{"formula": "monoclinic Ca2Pd2Ge", "sg": "C2/c", "xc": "DFT-r2SCAN", "mean atomic volume [Å^3/atom]": 21.2}
{"formula": "Bi2(SO4)3", "sg": "R-3", "xc": "DFT-HSE06", "mean atomic volume [Å^3/atom]": 17.5}
{"formula": "orthorhombic BaAu2In", "sg": "Pnma", "xc": "DFT-r2SCAN", "mean atomic volume [Å^3/atom]": 26.9}
{"formula": "Ca2TeI2", "sg": "R-3m", "xc": "HSE06+D3", "mean atomic volume [Å^3/atom]": 35.0}
{"formula": "CoGa2S4", "sg": "I-4", "xc": "DFT-r2SCAN", "mean atomic volume [Å^3/atom]": 20.7}
{"formula": "cubic Ni6GaSi", "sg": "Fm-3m", "xc": "DFT-r2SCAN", "mean atomic volume [Å^3/atom]": 10.7}
{"formula": "Tm5Cd3", "sg": "P4/mmm", "xc": "DFT-r2SCAN", "mean atomic volume [Å^3/atom]": 26.4}
{"formula": "orthorhombic Cr3SiB4", "sg": "Pmmm", "xc": "DFT-PBEsol", "mean atomic volume [Å^3/atom]": 8.2}
{"formula": "chalcopyrite NaPN2", "sg": "I-42d", "experiment": "volume 10.78 Å³/atom (diffraction)", "xc": "DFT-r2SCAN", "mean atomic volume [Å^3/atom]": 10.7}
{"formula": "trigonal Pt8Au", "sg": "P-3m1", "xc": "r²SCAN+rVV10", "mean atomic volume [Å^3/atom]": 15.3}
{"formula": "rhombohedral Ni3AlO6", "sg": "R3", "xc": "DFT-r2SCAN", "mean atomic volume [Å^3/atom]": 8.9}
{"formula": "rhombohedral K3SbSe4 (potassium tetraselenoantimonate)", "sg": "R3c", "experiment": "volume 31.74 Å³/atom (diffraction)", "xc": "HSEsol", "mean atomic volume [Å^3/atom]": 31.7}
{"formula": "triclinic Sc2Ge2O7 (scandium pyrogermanate)", "sg": "P-1", "xc": "DFT-r2SCAN", "mean atomic volume [Å^3/atom]": 11.9}
{"formula": "monoclinic SrPbGeO5", "sg": "C2/c", "xc": "DFT-r2SCAN", "mean atomic volume [Å^3/atom]": 14.4}
{"formula": "orthorhombic Ho6ZnSe4", "sg": "Cmcm", "xc": "r²SCAN+rVV10", "mean atomic volume [Å^3/atom]": 24.2}
{"formula": "cubic Cu4MnSe4", "sg": "P-43m", "xc": "DFT-r2SCAN", "mean atomic volume [Å^3/atom]": 19.4}
{"formula": "rhombohedral LaN (lanthanum nitride)", "sg": "R3m", "experiment": "LaN (Fm-3m): volume 18.50 Å³/atom (diffraction)", "xc": "DFT-r2SCAN", "mean atomic volume [Å^3/atom]": 18.8}
{"formula": "tetragonal Na2LiUO4", "sg": "I4/mmm", "xc": "DFT-r2SCAN", "mean atomic volume [Å^3/atom]": 13.0}
{"formula": "rocksalt beryllium telluride", "xc": "DFT-r2SCAN", "mean atomic volume [Å^3/atom]": 19.4}
{"formula": "tetragonal Cu3PSe4 (copper selenophosphate)", "sg": "I-42m", "experiment": "Cu3PSe4 (Pmn21): volume 20.39 Å³/atom (diffraction)", "xc": "DFT-r2SCAN", "mean atomic volume [Å^3/atom]": 20.4}
{"formula": "Mo2Co3Si", "sg": "P63/mmc", "xc": "r²SCAN+rVV10", "mean atomic volume [Å^3/atom]": 11.7}
{"formula": "monoclinic CoMnV4O12", "sg": "C2", "xc": "r²SCAN+U", "mean atomic volume [Å^3/atom]": 13.7}
{"formula": "orthorhombic Ba3SnBr2", "sg": "Immm", "xc": "r²SCAN+rVV10", "mean atomic volume [Å^3/atom]": 40.5}
{"formula": "Mg2Zr2Ti", "sg": "I4/mmm", "xc": "DFT-r2SCAN", "mean atomic volume [Å^3/atom]": 21.7}
{"formula": "orthorhombic LaTaON2 (lanthanum tantalum oxynitride)", "sg": "Fmmm", "xc": "DFT-r2SCAN", "mean atomic volume [Å^3/atom]": 13.1}
{"formula": "LiRhS2", "sg": "P-3m1", "xc": "r²SCANh", "mean atomic volume [Å^3/atom]": 15.7}
{"formula": "rhombohedral SrZr3N4", "sg": "R-3m", "xc": "DFT-r2SCAN", "mean atomic volume [Å^3/atom]": 13.2}
{"formula": "monoclinic CaHf(AsO4)2", "sg": "C2/m", "xc": "r²SCAN+rVV10", "mean atomic volume [Å^3/atom]": 13.7}
{"formula": "orthorhombic indium monosulfide", "experiment": "volume 23.29 Å³/atom (diffraction)", "xc": "vdW-DF-cx", "mean atomic volume [Å^3/atom]": 22.9}
{"formula": "triclinic Li4Co3Fe3Sb2O16", "sg": "P1", "xc": "r²SCAN+U+rVV10", "mean atomic volume [Å^3/atom]": 10.2}
{"formula": "monoclinic Hg2ZnTe3", "sg": "Cc", "xc": "r²SCAN+rVV10", "mean atomic volume [Å^3/atom]": 32.3}
{"formula": "AlTaO4", "sg": "C2/m", "experiment": "volume 11.73 Å³/atom (diffraction)", "xc": "DFT-r2SCAN", "mean atomic volume [Å^3/atom]": 11.8}